DFT-r2SCAN predicts that CaLiSn in P-6m2, no. 187 has a bulk modulus of 35 GPa. G₀W₀@r2SCAN, before the exciton gives beryllium molybdate in I-4, no. 82 a computed band gap by G0W0, before the exciton of 7.14 eV. DFT-PBEsol predicts that N4OsTh2 in I4/mmm, no. 139 has an energy of formation of -1.1 eV/atom. DFT-PBE gives B4O12Sc3Ti in R32, no. 155 a largest atomic moment of 0.69 μB, a magnetisation of 0.06 T and a lead of parallel spins over the best other order of 0.0 meV per magnetic atom. DFT-r2SCAN gives Be2Ir in Cmcm, no. 63 a volume of 10 Å³/atom. r2SCAN+rVV10 gives thallium hexafluoroantimonate in R-3, no. 148 an energy of formation of -2.5 eV/atom. DFT-r2SCAN predicts that BaPtSb in P-6m2, no. 187 has a net moment of 0.0 μB/atom. DFT-r2SCAN predicts that CuFe3O12Sr4 in Im-3m, no. 229 has a net moment of 0.5 μB/atom. r2SCAN+U+rVV10 predicts that rock-salt nickel oxide has a volume of 9 Å³/atom. Experimentally, it has a volume of 9.11 Å³/atom (diffraction). r2SCAN+rVV10 gives Na5AgBi2 in Pmmn a density of 4.71 g/cm³, an energy above competing phases of 38 meV/atom, a cohesive energy of 2.12 eV/atom and a states at Fermi level of 0.01 per eV per atom. DFT-PBE gives Be3Ta in R-3m, no. 166 a shear modulus of 140.6 GPa and a Young's modulus of 328 GPa. r2SCAN+rVV10 gives BrClPd in P21/c, no. 14 a net moment of 0.0 μB/atom. DFT-r2SCAN gives lithium boron nitride in C2/m, no. 12 a computed least direct gap of 4.43 eV. a study of an altermagnet's splitting in HSE06 (with r2SCAN+U's k-mesh correction) predicts that Ba4Cu3MnO8 in P42/mmc, no. 131 (remark: from a coarse k-mesh) has a mean altermagnetic splitting in HSE06 of 0.100 eV. DFT-r2SCAN predicts that Cr2O12Sr3W2 in R-3m, no. 166 has a largest atomic moment of 2.22 μB, a magnetisation of 0.00 T and a lead of parallel spins over the best other order of -132.4 meV per magnetic atom. DFT-PBE predicts that O9Ta7V2 in P2/m, no. 10 has a density of 11.46 g/cm³, an energy above competing phases of 34 meV/atom, a cohesive energy of 7.29 eV/atom and a states at Fermi level of 0.42 per eV per atom. DFT-r2SCAN gives LaEuO3 in P3m1 an energy of formation of -3.4 eV/atom. DFT-HSE06 gives K2NpO4 in I4/mmm, no. 139 a computed least direct gap of 3.59 eV. r2SCAN+rVV10 gives ArCCr2F2 in P-3m1, no. 164 a density of 4.04 g/cm³, an energy above competing phases of 87 meV/atom and a cohesive energy of 4.17 eV/atom. DFT-PBE gives half-Heusler LiInSn in F-43m a computed band gap of 0.0 eV. r2SCAN+rVV10 gives MgNiSb in R-3m, no. 166 an energy of formation of -0.4 eV/atom. DFT-PBE gives TiNb4 in I4/mmm a shear modulus of 12 GPa and a Young's modulus of 35 GPa. r2SCAN+U gives CsZnCoF6 in Imma a density of 4.45 g/cm³. r2SCAN0 gives Br6LaRb3 in R3, no. 146 a computed least direct gap of 6.85 eV, a density of 3.32 g/cm³ and an energy above competing phases of 39 meV/atom.